With SevenNet-0 (machine-learned potential), we obtain for Ba₂AgAuSb₂ (Pc) (-0.5% [100] uniaxial strain) a volume of 32.7 Å³/atom. With r²SCAN, we obtain for TiV₃C₂P₂ (P3m1) a volume of 11.4 Å³/atom. Measurements on unstrained Ta (Im-3m) find a volume of 18.01 Å³/atom (diffraction). Calculations on Ta (Im-3m) (-0.5% biaxial strain parallel to (111)) with r²SCAN+SOC yield a volume of 18.0 Å³/atom. With r²SCAN, we obtain for GaAlBN₃ (Imm2) a volume of 9.1 Å³/atom.